V3Cr2C2N3 in R3m was studied in N12, where its N(E) within ~0.2 eV of EF equals 0.820 states/eV per atom, its spin polarization near EF equals 24.14 % and its largest local magnetic moment (spin contribution) equals 2.376 Bohr magnetons. C2Cl4N3P in Cmcm was studied in LDA (remark: doubtful), where its harmonic mean of the directional hole effective masses equals 2.317 m_0. Ca5Cd in C2/m was studied in r2SCAN, where its cell volume per atom equals 38 Å³/atom. CuMo8 in I4/mmm (+0.5% uniaxial strain along [110]) was studied in HSE06, where its theoretical Eg equals 0.0 eV. RuCo5 in Cmmm was studied in PBEsol, where its E_form equals 0.1 eV/atom. In3Sn in P63/mmc was studied in SCAN+rVV10, where its E_form equals 0.1 eV/atom. Within mBEEF, TiCo4Ir in F-43m (remark: doubtful) is found to have an E_form of -0.3 eV/atom. Cu2MgCl4 in Fmm2 was studied in PBEsol, where its cell volume per atom equals 21 Å³/atom. Ti2C in P-3m1 was studied in PET-MAD-S 1.6 (machine-learned potential), where its cell volume per atom equals 13 Å³/atom. LaPt3B in P4mm was studied in AM05, where its N(E) within ~0.2 eV of EF equals 0.131 states/eV per atom. Within PBEsol, ScRhIn5 in P4/mmm is found to have an E_form of -0.4 eV/atom. Within HSE06, NpGa3 in P4/mmm (+2.25% uniaxial strain parallel to [110]) (remark: not the ground state) is found to have a N(E) within ~0.4 eV of EF of 0.338 states/eV per atom and a largest local magnetic moment (spin contribution) of 3.528 Bohr magnetons. In the lab, unstrained NpGa3 (Pm-3m) shows an ordered moment of 1.56 μB (polycrystal, for Np, 237Np Mössbauer hyperfine field). Within r2SCAN, WCoPt2 in I4/mmm (antiferromagnetic order between adjacent (110) planes) is found to have a net spin moment of 0.0 Bohr magnetons per atom. SrNb2Se6 in P-31m was studied in r2SCAN, where its electron band mass equals 1.71 m_0. Within PBEsol+SOC, ScPd2Sb in Immm is found to have a N(E) within ~0.4 eV of EF of 0.283 states/eV per atom and a relative energy vs. the Fm-3m polymorph of -13.16 meV per atom. SrCdS2O8 in R-3 was studied in r2SCAN, where its C33 equals 77.78 GPa, its C44 equals 40.04 GPa, its VRH Poisson's ratio equals 0.294, its aggregate compressional wave velocity VP equals 4.973 km s⁻¹, its polycrystalline shear wave velocity equals 2.686 km s⁻¹ and its Debye temperature derived from elastic moduli equals 384.1 K. Sc2CoVO6 in R3 was studied in r2SCAN+rVV10, where its largest local magnetic moment (spin contribution) equals 2.534 Bohr magnetons. Within PBEsol, CuZnO2 in I41/amd is found to have a N(E) within ~0.2 eV of EF of 0.530 states/eV per atom, a spin polarization near EF of -13.81 % and a largest local magnetic moment (spin contribution) of 0.326 Bohr magnetons. Within PET-OMat-S (machine-learned potential), Zn6Sn in R-3m (remark: without LO-TO splitting) is found to have a highest-frequency Γ mode without LO–TO splitting of 171 1/cm. TaWC2 in Imm2 was studied in PBEsol, where its cell volume per atom equals 11 Å³/atom. Within HSE06, Mg3MnO4 in Pmmm (+0.8% (010) biaxial strain) is found to have a net spin moment of 0.0 Bohr magnetons per atom. Within PBEsol, Fr4CdP2 in R-3m is found to have a bulk modulus of 14 GPa. TmMn2Sn2 in I4/mmm (in the TmMn2Ge2 lattice) was studied in PBEsol, where its net spin moment equals 1.0 Bohr magnetons per atom. Within PBEsol+D3, Sn3As4 in P-43m (P = 1 GPa) is found to have a harmonic mean of the directional hole effective masses of 0.324 m_0. AgAlS2 in P3m1 (+0.5% uniaxial strain parallel to [11-20]) was studied in PBEsol, where its cell volume per atom equals 18 Å³/atom. In the lab, unstrained AgAlS2 (P3m1) shows a volume of 18.14 Å³/atom (diffraction). C6H4ClBi3 in P-1 was studied in PET-MAD-S 1.6+D3(BJ) (machine-learned potential), where its E_form equals 0.5 eV/atom. Within r2SCAN, Ba5Mg in P4/mmm is found to have a polycrystalline shear wave velocity of 1.183 km s⁻¹ and a Debye temperature derived from elastic moduli of 100.8 K. Ti5Li3 in P4/mmm was studied in PBEsol, where its E_form equals 0.2 eV/atom. ZrSnPt3Se10 in P3m1 (+1.6% (0001) biaxial strain) was studied in r2SCAN+D3(BJ), where its cell volume per atom equals 23 Å³/atom. Within r2SCAN+D3(BJ), C24H12 in P21/c (remark: without LO-TO splitting) is found to have a highest-frequency Γ mode without LO–TO splitting of 3196 1/cm. PdIn in Pm-3m was studied in LDA, where its spectral reflectance at 589 nm equals 49.97 %, its refractive index at 589 nm equals 2.018, its optical constant k at λ = 589 nm equals 2.651, its refractive index at 193 nm equals 1.475 and its optical constant k at λ = 193 nm equals 2.165. Ti5NbCo6 in Immm was studied in PBEsol, where its Debye temperature derived from elastic moduli equals 395.0 K.